rSCAN gives a two-dimensional (2D) nanosheet of PTe₂TiZr a density of states within about 0.2 eV of the Fermi level of 0.398 states/eV per atom.
r²SCAN+rVV10 gives MnP-type FeP (Pnma) (remark: doubtful) a density of states within about 0.2 eV of the Fermi level of 0.099 states/eV per atom.
PBEsol gives witherite (BaCO₃) a computed smallest direct gap of 4.379 eV.
PBEsol gives BaFeO₃ (P6₃/mmc) (+4.5% shear strain between [1-100] and [11-20]) a net moment of 0.40 μB/atom. In the lab, unstrained BaFeO3 (cubic perovskite, Pm-3m) shows a saturation moment per atom of 0.7 μB (powder, in a saturating field, magnetisation).
GFN1-xTB (tight binding) gives a two-dimensional (2D) nanosheet of HfSe₈WZr₂ (remark: doubtful: the average over energy may be far from the value at the Fermi level itself, and can even change the other way) a density of states within about 0.2 eV of the Fermi level of 0.942 states/eV per atom.
PET-OMat-S (machine-learned potential) predicts that Fe₅Pd₄Pt (P4/mmm) has a shear modulus (Hill average) of 77.61 GPa, a Young's modulus (Hill average) of 198.3 GPa, an elastic constant C11 of 277.9 GPa, an elastic constant C12 of 34.93 GPa, an elastic constant C13 of 119.0 GPa and an elastic constant C33 of 243.2 GPa.
LDA gives LiPdGaCl6 (P-31c) (remark: doubtful: it includes the strain energy of another functional's geometry) an energy of formation of -1.11 eV/atom.
LDA gives TiAsCl (P3m1) (-0.5% biaxial strain in the (0001) plane) (remark: without LO-TO splitting) a top optical phonon of 329 cm-1.
HSE06@PBE gives a two-dimensional (2D) nanosheet of SSeW (-0.8% biaxial strain in its plane) a computed band gap of 2.31 eV.
PBEsol predicts that Lu₃O₁₂Sb₅ (I-43m) (remark: doubtful) has an energy of formation of -2.24 eV/atom.
PBE+D3(BJ) gives SbScSeTe₂ (C2/m) a density of 5.865 g/cm³, a mean distance to the nearest neighbour of 2.844 Å, a lattice constant a of 19.83 Å, a lattice constant b of 4.046 Å, a lattice constant c of 7.117 Å and a β of the conventional cell of 96.51 °.
LDA predicts that AsGa₃P₃Sb (Cm) has a density of states within about 0.2 eV of the Fermi level of 0.111 states/eV per atom.
WC predicts that Ba₂GaO₆V (Pmm2) has a hole mass (harmonic mean over directions) of 1.405 m_e.
PBE predicts that SeZn (+1% biaxial strain in the (001) plane, other dimensions held) has a mean distance to the nearest neighbour of 2.498 Å, a shortest distance from Se to its first shell of neighbours of 2.498 Å and a longest distance from Se to its first shell of neighbours of 2.498 Å.
HSE06@PBE predicts that GeSi3O8 (P321) (-1% biaxial strain in the (0001) plane) has a computed smallest direct gap of 6.525 eV.
LDA gives CdNiPd₂ (Pmm2) (no spin) an energy relative to the ferromagnetic start of 4.08 meV per Ni atom.